DFT results

| formula | symmetry | case | functional | remark | result | measured |
|---|---|---|---|---|---|---|
| HgY | Pm-3m | - | PBEsol | - | volume 25 Å³ per atom | volume = 24.92 Å³/atom (diffraction) |
| RuFeSi4 | R-3m | - | PBE | - | density 5.312 g/cm³; mean distance to the nearest neighbour 2.339 Å; lattice constant a 3.715 Å; lattice constant c 21.13 Å; mean distance from the Fe site to its 8 nearest neighbours 2.327 Å | - |
| Li8SiGeO8 | Amm2 | +1% uniaxial strain along [010], other dimensions held | PBE+D3 | - | hole mass (harmonic mean over directions) 2.829 m_e | - |
| Zr2WVO8 | Cmmm | -1% biaxial strain in the (001) plane | PBEsol | - | net moment 0.2 μB per atom | - |
| cubic perovskite barium titanium oxide | - | +3% biaxial strain in the (001) plane, other dimensions held | PBEsol+U | doubtful | hole mass (harmonic mean over directions) 1.148 m_e | - |
| chalcopyrite cadmium tin diarsenide | - | - | PBEsol | - | lattice constant a 6.108 Å; lattice constant c 12.02 Å; density 5.644 g/cm³; mean distance to the nearest neighbour 2.628 Å; shortest distance from Sn to another atom 2.626 Å | a = 6.093, c = 11.936 Å (chalcopyrite, 300 K), density = 5.72 g/cm³ (chalcopyrite) |
| CdSnO2 | P21/m | at 9 GPa | PET-MAD-S 1.6+D3(BJ) (machine-learned potential) | - | volume 15 Å³ per atom | - |
| MgAg | R-3m | - | PBE | - | density of states within about 0.2 eV of the Fermi level 0.320 states/eV per atom; mean Fermi velocity 11.28 10⁵ m/s | - |
| sodium phosphate dibasic (Na2HPO4) | P21 | +0.5% uniaxial strain along [010] | r²SCAN | - | longest distance from Na to its first shell of neighbours 2.773 Å | - |
| Ge3Si | R3m | -1% biaxial strain in the (10-10) plane | PET-OMAD-S (machine-learned potential) | - | lowest optical phonon at the zone centre (negative if imaginary) 61.99 cm⁻¹ | - |
| Sn3Ge3N8 | R3 | - | r²SCAN | - | energy of formation 0.1 eV per atom | - |
| trigonal elemental selenium | P3221 | - | LDA | - | computed band gap 0.8 eV | band gap = 1.75 eV (hexagonal, approximate value, optical) |
| NaLaTe2 | R-3m | - | HSE06@PBE | - | computed smallest direct gap 2.868 eV | - |
| PdPb2 | I4/mcm | -0.5% biaxial strain in the (001) plane | PET-OMat-S (machine-learned potential) | - | energy relative to the unstrained cell 0.378 meV/atom; mean in-plane stress, positive in tension -0.510 GPa | - |
| Hf3ZrO8 | I-42m | +3% biaxial strain in the (100) plane | PBE | - | computed band gap 4.3 eV | - |
| TiAl | P-6m2 | at 12 GPa | PBEsol | - | density of states within about 0.2 eV of the Fermi level 1.130 states/eV per atom; mean Fermi velocity 3.165 10⁵ m/s | - |
| MgZn2O3 | C2/m | +1.6% uniaxial strain along [100] | LDA | - | mean electron mass 0.24 electron masses | - |
| BaSnHf2O6 | P4/mmm | - | PW91 | - | volume 14 Å³ per atom | - |
| MgZnO2 | Cm | -1.5% biaxial strain in the (001) plane | rigid-ion Morse (force field) | - | volume 12 Å³ per atom | - |
| NaAgTe | P4/nmm | - | PBEsol | - | mean electron mass 0.06 electron masses | - |
| InGa2Al3N6 | P31m | - | PBE | - | lattice constant a 5.593 Å; lattice constant c 5.239 Å; density 4.906 g/cm³; mean distance to the nearest neighbour 1.938 Å | - |
| Ca2ZnN2 | I4/mmm | - | PBE | - | volume 16 Å³ per atom | volume = 16.26 Å³/atom (diffraction) |
| HgCdSSe | Pmm2 | - | SevenNet-0 (machine-learned potential) | - | volume 29 Å³ per atom | - |
| BiSbS3 | Cc | - | PBEsol | - | computed band gap 0.5 eV | - |